{"compound": "wurtzite-derived Mg2PN3", "method": "AFQMC", "cohesive energy [eV/atom]": 4.657}
{"compound": "Cd6Be2Se5Te3", "space_group": "P3m1, No. 156", "method": "PET-OMat-S+D3(BJ) (machine-learned potential)", "shear modulus (Hill average) [GPa]": 13.77, "Young's modulus (Hill average) [GPa]": 37.73, "elastic constant C11 [GPa]": 60.76, "elastic constant C12 [GPa]": 39.11, "elastic constant C13 [GPa]": 35.81, "elastic constant C33 [GPa]": 102.1}
{"compound": "GaB3As3Bi", "space_group": "P3m1, No. 156", "method": "BLYP", "volume [Å³/atom]": 19.0}
{"compound": "Na3Ba3P2Sb", "space_group": "P-62m, No. 189", "method": "AM05", "remark": "doubtful: it includes the strain energy of another functional's geometry", "formation energy [eV/atom]": -0.77}
{"compound": "Cs2CaCl2I2", "space_group": "I4/mmm, No. 139", "method": "PBEsol", "elastic constant C33 [GPa]": 26.56, "elastic constant C44 [GPa]": 2.77, "Poisson's ratio (Hill average)": 0.306, "longitudinal speed of sound in a polycrystal [km/s]": 2.589, "transverse speed of sound in a polycrystal [km/s]": 1.368, "elastic Debye temperature [K]": 133.9}
{"compound": "NbRh", "space_group": "P4/mmm, No. 123", "system": "(100) in-plane biaxial strain of -0.8%", "method": "PBEsol", "volume [Å³/atom]": 15.2, "measured": "unstrained NbRh (P4/mmm): volume 15.38 Å³/atom (diffraction)"}
{"compound": "SrSbAsO6", "space_group": "P312, No. 149", "method": "mBJ", "mean electron effective mass [m_e]": 0.59}
{"compound": "Y2ZnAlC", "space_group": "P4/mmm, No. 123", "method": "PBEsol", "volume [Å³/atom]": 18.8}
{"compound": "La6Cu2SiGeSe14", "space_group": "P3, No. 143", "method": "HSE06", "volume [Å³/atom]": 25.7}
{"compound": "Ca2GdO3", "space_group": "P-3m1, No. 164", "method": "PBEsol+SOC", "remark": "not the ground state", "net magnetic moment [μB/atom]": 1.15}
{"compound": "CaCu4P2", "space_group": "R-3m, No. 166", "method": "HSE06", "formation energy [eV/atom]": -0.50}
{"compound": "ZrW2S2Se4", "space_group": "C2, No. 5", "method": "HSE06", "remark": "doubtful: it includes the strain energy of another functional's geometry", "formation energy [eV/atom]": -0.71}
{"compound": "In3GaAlSb5", "space_group": "Cm, No. 8", "method": "LDA", "volume [Å³/atom]": 31.3}
{"compound": "MgCdZn3O5", "space_group": "Imm2, No. 44", "method": "PET-MAD-S 1.6 (machine-learned potential)", "volume [Å³/atom]": 12.6}
{"compound": "SiSn", "space_group": "P63mc", "system": "-0.5% biaxial strain in the (0001) plane", "method": "LDA", "volume [Å³/atom]": 25.6}
{"compound": "W3Mo5", "space_group": "Im-3m, No. 229", "system": "using the Nb3Mo5 cell parameters", "method": "r2SCAN", "density of states within about 0.2 eV of the Fermi level [states/eV per atom]": 0.511}